Relaxed structures from a DFT study of La on Zr's site in HfZrO4 (Cmmm)

They can include metastable forms and reference structures, such as a clean host or a free molecule. Learned potentials proposed many of the starting structures, and made any amorphous part.

A periodic cell (Hf12LaO48Zr11, charge +1), relaxed in r2SCAN with forces of up to 0.15 eV/Å left:
72
Lattice="6.855 -6.8707 0 -6.855 -6.8707 0 0 0 -9.7154" pbc="T T T"
O -1.381 -10.327 -9.712
O 1.286 -10.206 -9.676
Hf 3.363 -10.227 -9.711
Hf -6.746 -6.873 -9.701
O 2.208 -6.826 -9.687
Hf 3.372 -3.482 -9.703
O -1.397 -3.387 -9.688
Hf 0.29 -7.083 -9.617
La -3.002 -6.841 -8.218
O -0.002 -12.457 -8.082
Zr -0.073 -10.384 -8.07
O -3.462 -9.102 -8.098
O 3.424 -8.91 -8.085
Zr 3.662 -6.85 -8.053
O -0.073 -5.628 -8.121
O 3.449 -4.793 -8.08
O -3.462 -4.604 -8.103
Zr -0.046 -3.482 -8.085
O 0.028 -1.362 -8.108
O -0.173 -8.21 -8.046
O 1.305 -10.277 -6.495
Hf 3.392 -10.255 -6.473
Hf -6.749 -6.946 -6.47
O -4.73 -6.872 -6.499
O 2.14 -6.85 -6.527
O 1.306 -3.522 -6.482
Hf 3.39 -3.45 -6.463
O -1.379 -10.334 -6.438
O 4.835 -6.879 -6.38
Hf 0.093 -6.824 -6.422
O -1.359 -3.459 -6.442
O -1.93 -6.842 -6.221
O 0.032 -12.441 -4.874
Zr -0.003 -10.359 -4.855
O -3.514 -8.987 -4.853
O 0.088 -8.226 -4.855
Zr -3.458 -6.847 -4.921
O -3.482 -4.721 -4.859
O 3.376 -8.94 -4.834
Zr 3.363 -6.841 -4.841
O 0.09 -5.581 -4.777
O 3.397 -4.749 -4.805
Zr 0.004 -3.471 -4.827
O 0.055 -1.361 -4.829
Hf -0.029 -7.026 -3.278
O -2.077 -6.912 -3.287
O 4.778 -6.86 -3.275
Hf 6.813 -6.851 -3.268
O -4.813 -6.844 -3.283
Hf -3.455 -10.267 -3.221
O -1.365 -10.267 -3.24
O 1.309 -10.311 -3.223
Hf 3.378 -10.281 -3.244
O 2.05 -6.821 -3.155
O -1.377 -3.463 -3.24
O 1.301 -3.502 -3.138
Zr -3.526 -6.817 -1.787
O 0.008 -12.428 -1.626
Zr -0.044 -10.348 -1.61
O -3.41 -8.939 -1.562
O 3.433 -8.936 -1.64
O 0.085 -8.225 -1.594
Zr 3.519 -6.843 -1.627
O 3.453 -4.752 -1.638
O -3.522 -4.706 -1.616
Zr -0.105 -3.316 -1.594
O -0.022 -1.315 -1.632
O -0.466 -5.675 -1.397
O -1.591 -6.324 -0.649
O -4.736 -6.865 -0.138
O 4.863 -6.867 -0.024
O 1.282 -3.543 -0.03

A periodic cell (Hf24LaO96Zr23, charge +1), relaxed in r2SCAN:
144
Lattice="-13.71 0 0 -6.855 -6.8707 9.7154 -6.855 6.8707 9.7154" pbc="T T T"
La -9.834 0.027 1.539
Zr -3.2 0.001 1.657
Hf -13.56 -0.042 3.225
O -4.68 -0.006 3.193
O -15.692 -0.003 3.29
O -11.545 -0.006 3.28
Hf -6.742 0.01 3.336
O -8.765 0 3.555
O -3.424 -2.1 4.84
O -10.329 -2.142 4.891
O -13.641 -1.357 4.882
O -6.745 -1.343 4.898
Zr -17.108 0.013 4.872
Zr -10.294 -0.004 4.891
O -13.658 1.296 4.857
O -6.728 1.326 4.902
O -17.116 2.129 4.875
O -10.293 2.129 4.865
Zr -13.689 3.372 4.852
Zr -6.823 3.424 4.865
O -15.065 -3.453 6.479
Hf -10.295 -3.452 6.489
Hf -17.159 -3.408 6.463
O -8.209 -3.435 6.466
O -5.517 -3.442 6.481
O -15.757 0.004 6.475
Hf -13.69 0.004 6.458
O -11.624 -0.003 6.541
O -8.9 -0.005 6.529
Hf -6.831 -0.015 6.51
O -4.735 -0.002 6.485
O -12.353 3.418 6.478
Hf -10.27 3.423 6.476
O -8.183 3.412 6.467
Hf -17.114 3.48 6.479
O -15.029 3.461 6.479
O -5.483 3.475 6.491
O -12.4 -3.566 6.561
O -6.834 -5.557 8.067
O -10.23 -4.782 8.108
O -17.193 -4.718 8.066
Zr -6.879 -3.451 8.092
Zr -13.784 -3.33 8.116
O -17.113 -2.078 8.066
O -10.303 -2.129 8.111
O -13.718 -1.333 8.102
O -6.833 -1.335 8.11
Zr -17.12 0.025 8.091
Zr -10.252 -0.008 8.098
O -13.687 1.307 8.109
O -6.822 1.321 8.111
O -17.12 2.129 8.06
O -10.284 2.114 8.114
Zr -13.687 3.394 8.099
Zr -6.846 3.432 8.096
O -17.058 4.811 8.128
O -10.26 4.761 8.098
O -13.601 5.519 8.101
O -6.828 5.544 8.066
O -14.163 -5.679 8.289
O -15.284 -6.336 9.035
O -11.49 -6.847 9.743
O -12.393 -3.549 9.685
Hf -10.29 -3.459 9.716
O -19.238 -3.415 9.704
Hf -17.176 -3.373 9.709
O -15.078 -3.402 9.729
O -8.206 -3.449 9.721
Hf -20.537 -0.012 9.713
O -18.463 0.006 9.708
O -15.769 0.004 9.711
Hf -13.705 -0.01 9.735
O -11.632 -0.009 9.708
O -8.913 -0.009 9.719
O -19.211 3.421 9.709
Hf -17.139 3.404 9.719
O -15.041 3.409 9.705
Hf -10.266 3.439 9.718
O -8.188 3.434 9.718
O -12.361 3.493 9.754
Hf -13.416 6.669 9.807
O -20.503 -5.569 11.33
O -13.773 -5.639 11.325
O -10.232 -4.774 11.338
O -17.141 -4.611 11.324
Zr -20.564 -3.453 11.334
Zr -13.726 -3.488 11.336
O -17.146 -2.064 11.34
O -10.3 -2.126 11.322
O -13.703 -1.363 11.325
O -20.546 -1.333 11.333
Zr -17.111 0.007 11.33
Zr -10.289 -0.007 11.29
O -20.544 1.319 11.326
O -13.722 1.293 11.341
O -17.123 2.082 11.34
O -10.282 2.113 11.326
Zr -20.557 3.433 11.337
O -17.11 4.636 11.334
O -10.226 4.769 11.332
O -20.501 5.537 11.32
Zr -13.741 3.36 11.352
O -13.864 5.525 11.368
O -12.359 -3.487 12.927
O -22.626 -0.004 12.898
Hf -20.549 0.006 12.909
O -18.486 0.005 12.944
O -11.633 -0.008 12.906
O -12.365 3.45 12.928
Hf -10.276 3.443 12.945
O -21.9 -3.453 12.958
O -15.042 -3.459 12.969
O -19.219 -3.428 12.957
Hf -17.14 -3.404 12.959
Hf -10.272 -3.444 12.95
O -15.795 -0.012 12.982
Hf -13.72 -0.049 12.964
O -21.897 3.417 12.966
O -19.224 3.392 12.966
Hf -17.145 3.421 12.966
O -15.056 3.411 12.979
O -10.283 -2.102 14.543
O -20.539 -1.36 14.542
Zr -10.252 0.012 14.462
O -17.154 -2.092 14.604
O -13.692 -1.343 14.568
Zr -17.188 0.007 14.566
O -20.56 1.272 14.59
O -13.696 1.305 14.551
O -17.151 2.093 14.597
O -10.286 2.12 14.556
Zr -20.554 3.391 14.589
Zr -13.696 3.419 14.577
Hf -20.576 -0.149 16.106
O -22.635 -0.038 16.086
O -11.634 0.013 16.083
O -15.783 -0.009 16.154
Hf -13.732 -0.005 16.173
O -18.51 0.051 16.258
Zr -24.088 0.054 17.619
Zr -17.026 -0.008 17.799
O -25.261 0.006 19.274
Hf -27.288 -0.008 19.413
O -15.692 -0.011 19.408

A periodic cell (Hf12LaO48Zr11, charge +1), relaxed in HSE06 with forces of up to 0.13 eV/Å left:
72
Lattice="6.855 -6.8707 0 -6.855 -6.8707 0 0 0 -9.7154" pbc="T T T"
O -1.365 -10.332 -9.71
O 1.277 -10.214 -9.677
Hf 3.366 -10.224 -9.71
Hf -6.754 -6.869 -9.702
O 2.215 -6.826 -9.692
Hf 3.376 -3.485 -9.705
O -1.382 -3.376 -9.687
Hf 0.288 -7.081 -9.615
La -3.023 -6.844 -8.211
O 0.008 -12.448 -8.084
Zr -0.069 -10.384 -8.069
O -3.459 -9.102 -8.101
O 3.419 -8.9 -8.085
O -0.177 -8.217 -8.05
Zr 3.651 -6.85 -8.053
O -0.069 -5.619 -8.111
O 3.447 -4.803 -8.081
O -3.454 -4.604 -8.105
Zr -0.043 -3.48 -8.084
O 0.037 -1.367 -8.108
O 1.294 -10.277 -6.491
Hf 3.393 -10.254 -6.473
Hf -6.752 -6.946 -6.47
O -4.725 -6.873 -6.485
O 2.148 -6.854 -6.515
O 1.295 -3.515 -6.477
Hf 3.389 -3.453 -6.463
O -1.365 -10.337 -6.442
O 4.819 -6.876 -6.392
Hf 0.091 -6.824 -6.416
O -1.345 -3.456 -6.445
O -1.94 -6.848 -6.224
O 0.024 -12.434 -4.872
Zr -0.006 -10.356 -4.856
O -3.505 -8.983 -4.855
Zr -3.448 -6.85 -4.926
O -3.476 -4.728 -4.861
O 3.382 -8.932 -4.834
O 0.085 -8.232 -4.844
Zr 3.368 -6.841 -4.84
O 0.086 -5.572 -4.776
O 3.4 -4.759 -4.808
Zr -0.001 -3.471 -4.825
O 0.043 -1.365 -4.83
Hf -0.028 -7.022 -3.272
O -2.092 -6.911 -3.29
O 4.768 -6.861 -3.27
O -4.796 -6.849 -3.282
Hf 6.813 -6.848 -3.272
Hf -3.455 -10.264 -3.222
O -1.353 -10.271 -3.24
O 1.297 -10.319 -3.227
Hf 3.378 -10.284 -3.246
O 2.065 -6.819 -3.156
O -1.364 -3.465 -3.233
O 1.289 -3.494 -3.142
Zr -3.53 -6.815 -1.789
O 0.002 -12.422 -1.627
Zr -0.042 -10.348 -1.611
O -3.402 -8.932 -1.563
O 3.436 -8.928 -1.641
O 0.087 -8.235 -1.594
Zr 3.52 -6.844 -1.631
O 3.455 -4.761 -1.639
O -3.522 -4.713 -1.618
Zr -0.103 -3.307 -1.592
O -0.026 -1.322 -1.633
O -0.488 -5.68 -1.388
O -1.578 -6.324 -0.662
O -4.731 -6.865 -0.151
O 4.847 -6.866 -0.018
O 1.272 -3.543 -0.031

A periodic cell (Hf12LaO48Zr11, charge +1), relaxed in DD-RSH-CAM with forces of up to 0.21 eV/Å left:
72
Lattice="6.855 -6.8707 0 -6.855 -6.8707 0 0 0 -9.7154" pbc="T T T"
O -1.355 -10.336 -9.71
O 1.28 -10.228 -9.68
Hf 3.372 -10.22 -9.711
Hf -6.771 -6.863 -9.703
O 2.211 -6.836 -9.699
Hf 3.383 -3.488 -9.708
O -1.372 -3.372 -9.689
Hf 0.279 -7.075 -9.614
La -3.073 -6.843 -8.196
O 0.017 -12.447 -8.083
Zr -0.061 -10.383 -8.069
O -3.446 -9.115 -8.102
O 3.42 -8.901 -8.085
Zr 3.631 -6.851 -8.054
O -0.057 -5.617 -8.104
O 3.442 -4.804 -8.084
O -3.441 -4.592 -8.106
Zr -0.037 -3.477 -8.084
O 0.041 -1.36 -8.108
O -0.157 -8.219 -8.05
O 1.296 -10.283 -6.486
Hf 3.399 -10.251 -6.472
Hf -6.764 -6.944 -6.469
O -4.733 -6.874 -6.461
O 2.147 -6.856 -6.503
O 1.295 -3.505 -6.475
Hf 3.394 -3.459 -6.463
O -1.356 -10.343 -6.447
O 4.807 -6.874 -6.402
Hf 0.084 -6.826 -6.415
O -1.335 -3.449 -6.448
O -1.948 -6.852 -6.232
O 0.014 -12.434 -4.871
Zr -0.006 -10.356 -4.857
O -3.491 -8.989 -4.857
Zr -3.439 -6.854 -4.921
O -3.464 -4.726 -4.863
O 3.388 -8.934 -4.834
O 0.073 -8.231 -4.84
Zr 3.373 -6.844 -4.84
O 0.077 -5.574 -4.777
O 3.401 -4.76 -4.808
Zr 0.001 -3.47 -4.826
O 0.03 -1.359 -4.83
Hf -0.029 -7.023 -3.271
O -2.098 -6.914 -3.287
O 4.765 -6.859 -3.266
O -4.789 -6.846 -3.28
Hf 6.813 -6.845 -3.273
Hf -3.45 -10.266 -3.223
O -1.345 -10.276 -3.237
O 1.298 -10.321 -3.231
Hf 3.382 -10.286 -3.247
O 2.071 -6.827 -3.161
O -1.355 -3.458 -3.23
O 1.287 -3.481 -3.147
Zr -3.532 -6.814 -1.787
O -0.005 -12.422 -1.629
Zr -0.035 -10.347 -1.612
O -3.403 -8.938 -1.566
O 3.441 -8.931 -1.643
O 0.089 -8.235 -1.594
Zr 3.516 -6.848 -1.633
O 3.45 -4.762 -1.641
O -3.513 -4.712 -1.62
Zr -0.098 -3.293 -1.592
O -0.033 -1.315 -1.633
O -0.495 -5.692 -1.384
O -1.578 -6.335 -0.662
O -4.744 -6.864 -0.167
O 4.833 -6.864 -0.015
O 1.273 -3.53 -0.031
